Calculated properties

Crystal  Symmetry  Case  Method  Result  expt.
thallium lead triiodide  Pm-3m, no. 221  same cell size and shape as CsPbI3  PET-MAD-S 1.6 (machine-learned potential)  Voigt–Reuss–Hill shear modulus 5.17 GPa; Young's modulus E in the Hill approximation 13.80 GPa; second-order elastic constant C11 34.97 GPa; second-order elastic constant C12 3.43 GPa; second-order elastic constant C44 1.88 GPa; ν_VRH 0.335  -
diantimony trisulfide  R-3m, no. 166  -  PBE+D3(BJ)  Voigt–Reuss–Hill shear modulus 25.60 GPa; Young's modulus E in the Hill approximation 62.87 GPa; second-order elastic constant C11 101.3 GPa; second-order elastic constant C12 28.48 GPa; second-order elastic constant C13 20.54 GPa  -
PbGe (lead germanide)  F-43m, no. 216  same cell size and shape as SnGe  MACE-MPA-0 (machine-learned potential)  Voigt–Reuss–Hill shear modulus 14.53 GPa; Young's modulus E in the Hill approximation 41.20 GPa; second-order elastic constant C11 93.19 GPa; second-order elastic constant C12 78.81 GPa; second-order elastic constant C44 23.19 GPa  -
rocksalt indium mononitride  -  same cell size and shape as HfN  GGA-PBE  Voigt–Reuss–Hill shear modulus 132.8 GPa; Young's modulus E in the Hill approximation 341.3 GPa; second-order elastic constant C11 442.4 GPa; second-order elastic constant C12 175.7 GPa; second-order elastic constant C44 132.5 GPa  -
SrFCl  P4/nmm, no. 129  -  DFT-LDA  Voigt–Reuss–Hill shear modulus 30.71 GPa; Young's modulus E in the Hill approximation 79.50 GPa; second-order elastic constant C11 106.3 GPa; second-order elastic constant C12 35.90 GPa; second-order elastic constant C13 50.57 GPa  C11 = 93.8 GPa (ultrasonic and Brillouin scattering), C12 = 29.6 GPa (ultrasonic and Brillouin scattering)
NbRuO4  Cmmm  -  PET-OMat-S (machine-learned potential)  Voigt–Reuss–Hill shear modulus 78.03 GPa; Young's modulus E in the Hill approximation 208.8 GPa; ν_VRH 0.338; polycrystalline longitudinal elastic wave velocity v_l 7.179 km s⁻¹; transverse acoustic velocity v_T in polycrystalline form 3.554 km s⁻¹; Debye temperature from elastic constants 525.3 K  -
ordered Ga0.5Al0.5P  R3m, no. 160  -  DFT-LDA  Voigt–Reuss–Hill shear modulus 50.85 GPa; Young's modulus E in the Hill approximation 126.3 GPa; second-order elastic constant C11 155.1 GPa; second-order elastic constant C12 48.26 GPa; second-order elastic constant C13 34.55 GPa  -
ordered InP0.8As0.2  R3m, no. 160  -  GFN1-xTB (tight binding)  Voigt–Reuss–Hill shear modulus 22.66 GPa; Young's modulus E in the Hill approximation 60.85 GPa; second-order elastic constant C11 99.54 GPa; second-order elastic constant C12 49.74 GPa; second-order elastic constant C13 44.16 GPa; second-order elastic constant C33 105.5 GPa  -
La2Pt3Pd3 intermetallic  P-4m2, no. 115  -  PET-OMAD-S (machine-learned potential)  Voigt–Reuss–Hill shear modulus 91.05 GPa; Young's modulus E in the Hill approximation 224.3 GPa; second-order elastic constant C11 205.6 GPa; second-order elastic constant C12 106.5 GPa; second-order elastic constant C13 105.3 GPa; second-order elastic constant C33 208.9 GPa  -
ordered InTe0.5Se0.5  P3m1, no. 156  -  MACE-MPA-0+D3(BJ) (machine-learned potential)  Voigt–Reuss–Hill shear modulus 11.20 GPa; Young's modulus E in the Hill approximation 28.80 GPa; second-order elastic constant C11 49.31 GPa; second-order elastic constant C12 18.92 GPa; second-order elastic constant C13 10.36 GPa; second-order elastic constant C33 31.54 GPa  -
InAlO3 (indium aluminum oxide)  R3c, no. 161  -  GGA-PBE  Voigt–Reuss–Hill shear modulus 94.38 GPa; Young's modulus E in the Hill approximation 238.4 GPa; second-order elastic constant C11 351.5 GPa; second-order elastic constant C12 142.9 GPa; second-order elastic constant C13 81.36 GPa  -
ordered Rb0.4K0.6Cl  C2/m, no. 12  -  SevenNet-0+D3(BJ) (machine-learned potential)  Voigt–Reuss–Hill shear modulus 10.16 GPa; Young's modulus E in the Hill approximation 26.47 GPa; ν_VRH 0.302; polycrystalline longitudinal elastic wave velocity v_l 3.618 km s⁻¹; transverse acoustic velocity v_T in polycrystalline form 1.926 km s⁻¹; Debye temperature from elastic constants 210.4 K  -
InYN2  R3m  -  GGA-PBEsol  Voigt–Reuss–Hill shear modulus 34.95 GPa; Young's modulus E in the Hill approximation 95.73 GPa; second-order elastic constant C11 190.3 GPa; second-order elastic constant C12 95.38 GPa; second-order elastic constant C13 81.70 GPa  -
PbSnTe2  R-3m  -  DFT-LDA  Voigt–Reuss–Hill shear modulus 31.82 GPa; Young's modulus E in the Hill approximation 78.73 GPa; second-order elastic constant C11 90.75 GPa; second-order elastic constant C12 20.47 GPa; second-order elastic constant C13 38.31 GPa  -
InScN2  C2/m  -  PET-OMat-S (machine-learned potential)  Voigt–Reuss–Hill shear modulus 104.2 GPa; Young's modulus E in the Hill approximation 261.6 GPa; ν_VRH 0.255; polycrystalline longitudinal elastic wave velocity v_l 7.068 km s⁻¹; transverse acoustic velocity v_T in polycrystalline form 4.055 km s⁻¹; Debye temperature from elastic constants 581.0 K  -
GaNO4  I-4, no. 82  same cell size and shape as AlNO4  GGA-PBEsol  Voigt–Reuss–Hill shear modulus 25.33 GPa; Young's modulus E in the Hill approximation 66.23 GPa; second-order elastic constant C11 96.83 GPa; second-order elastic constant C12 23.05 GPa; second-order elastic constant C13 51.25 GPa  -
ScLuTi2O6 (scandium lutetium titanium oxide)  P-3m1, no. 164  -  MACE-MPA-0 (machine-learned potential)  Voigt–Reuss–Hill shear modulus 58.01 GPa; Young's modulus E in the Hill approximation 156.9 GPa; second-order elastic constant C11 269.7 GPa; second-order elastic constant C12 179.4 GPa; second-order elastic constant C13 120.0 GPa; second-order elastic constant C33 238.2 GPa  -
RbAg4In6 intermetallic  P-6m2, no. 187  -  SevenNet-l3i5 (machine-learned potential)  Voigt–Reuss–Hill shear modulus 7.29 GPa; Young's modulus E in the Hill approximation 20.56 GPa; second-order elastic constant C11 45.68 GPa; second-order elastic constant C12 33.53 GPa; second-order elastic constant C13 33.81 GPa; second-order elastic constant C33 48.33 GPa  -
MgZrTa2O8  Cm  -  SevenNet-0+D3(BJ) (machine-learned potential)  Voigt–Reuss–Hill shear modulus 31.85 GPa; Young's modulus E in the Hill approximation 86.13 GPa; ν_VRH 0.352; polycrystalline longitudinal elastic wave velocity v_l 4.596 km s⁻¹; transverse acoustic velocity v_T in polycrystalline form 2.197 km s⁻¹; Debye temperature from elastic constants 315.3 K  -
NiPd intermetallic  P4/mmm, no. 123  P4/mmm ordering, 22% unlike pairs  MEAM (force field)  Voigt–Reuss–Hill shear modulus 66.15 GPa; Young's modulus E in the Hill approximation 177.7 GPa; second-order elastic constant C11 313.3 GPa; second-order elastic constant C12 112.4 GPa; second-order elastic constant C13 155.9 GPa; second-order elastic constant C33 227.3 GPa  -
PbNbO3  Pm-3m  -  SevenNet-l3i5 (machine-learned potential)  Voigt–Reuss–Hill shear modulus 61.86 GPa; Young's modulus E in the Hill approximation 165.0 GPa; second-order elastic constant C11 302.4 GPa; second-order elastic constant C12 96.94 GPa; second-order elastic constant C44 43.50 GPa; ν_VRH 0.334  -
WZ aluminium arsenide  -  same cell size and shape as GaAs  GFN1-xTB (tight binding)  Voigt–Reuss–Hill shear modulus 25.51 GPa; Young's modulus E in the Hill approximation 60.83 GPa; second-order elastic constant C11 69.56 GPa; second-order elastic constant C12 18.12 GPa; second-order elastic constant C13 8.81 GPa; second-order elastic constant C33 86.30 GPa  unstrained AlAs (F-43m): shear modulus = 44 GPa, Young's modulus = 116 GPa
Ba2PbNb3O9  P4/mmm  -  SevenNet-0 (machine-learned potential)  Voigt–Reuss–Hill shear modulus 65.03 GPa; Young's modulus E in the Hill approximation 172.3 GPa; second-order elastic constant C11 291.7 GPa; second-order elastic constant C12 102.2 GPa; second-order elastic constant C13 100.6 GPa; second-order elastic constant C33 288.1 GPa  -
Ag3Cu3Sn2  Pmm2  -  SevenNet-l3i5 (machine-learned potential)  Voigt–Reuss–Hill shear modulus 16.13 GPa; Young's modulus E in the Hill approximation 45.67 GPa  -
ZrTaWSi6  P2  -  PET-OMAD-S (machine-learned potential)  Voigt–Reuss–Hill shear modulus 117.8 GPa; Young's modulus E in the Hill approximation 286.9 GPa; ν_VRH 0.217; polycrystalline longitudinal elastic wave velocity v_l 6.408 km s⁻¹; transverse acoustic velocity v_T in polycrystalline form 3.852 km s⁻¹; Debye temperature from elastic constants 520.1 K  -
ordered Li2AuSi0.5Sn0.5  R3m, no. 160  -  MACE-MPA-0 (machine-learned potential)  Voigt–Reuss–Hill shear modulus 31.22 GPa; Young's modulus E in the Hill approximation 80.81 GPa; second-order elastic constant C11 125.5 GPa; second-order elastic constant C12 39.01 GPa; second-order elastic constant C13 32.37 GPa; second-order elastic constant C33 131.1 GPa  -
HfSn2SiO8  Pmmm, no. 47  -  SevenNet-0 (machine-learned potential)  Voigt–Reuss–Hill shear modulus 93.56 GPa; Young's modulus E in the Hill approximation 244.4 GPa; ν_VRH 0.306; polycrystalline longitudinal elastic wave velocity v_l 6.974 km s⁻¹; transverse acoustic velocity v_T in polycrystalline form 3.688 km s⁻¹; Debye temperature from elastic constants 543.6 K  -
ordered CsGeCl1.5Br1.5  Cm, no. 8  -  SevenNet-0 (machine-learned potential)  Voigt–Reuss–Hill shear modulus 2.68 GPa; Young's modulus E in the Hill approximation 7.16 GPa; ν_VRH 0.335; polycrystalline longitudinal elastic wave velocity v_l 1.796 km s⁻¹; transverse acoustic velocity v_T in polycrystalline form 0.895 km s⁻¹; Debye temperature from elastic constants 89.26 K  -
Ga2PAs  P-4m2  -  GGA-PBE  Voigt–Reuss–Hill shear modulus 45.71 GPa; Young's modulus E in the Hill approximation 112.2 GPa; second-order elastic constant C11 138.0 GPa; second-order elastic constant C12 21.68 GPa; second-order elastic constant C13 46.89 GPa  -
wurtzite zinc monosulfide  P63mc, no. 186  -  GGA-PBEsol  Voigt–Reuss–Hill shear modulus 33.69 GPa; Young's modulus E in the Hill approximation 88.37 GPa; second-order elastic constant C11 125.4 GPa; second-order elastic constant C12 59.40 GPa; second-order elastic constant C13 46.28 GPa  shear modulus = 33.3 GPa (single crystal), Young's modulus = 87.3 GPa (single crystal), C11 = 124 GPa (single crystal, ultrasonic), C12 = 66.3 GPa, C13 = 50.9 GPa
CdHgTe2  P-4m2  -  PET-OMat-S (machine-learned potential)  Voigt–Reuss–Hill shear modulus 13.56 GPa; Young's modulus E in the Hill approximation 35.78 GPa; second-order elastic constant C11 55.28 GPa; second-order elastic constant C12 16.21 GPa; second-order elastic constant C13 27.76 GPa; second-order elastic constant C33 43.43 GPa  -
ordered Sn0.75Si0.25O2  R-3, no. 148  -  rigid-ion Morse (force field)  Voigt–Reuss–Hill shear modulus 111.8 GPa; Young's modulus E in the Hill approximation 291.5 GPa; second-order elastic constant C11 448.5 GPa; second-order elastic constant C12 188.1 GPa; second-order elastic constant C13 124.1 GPa; second-order elastic constant C33 468.2 GPa  -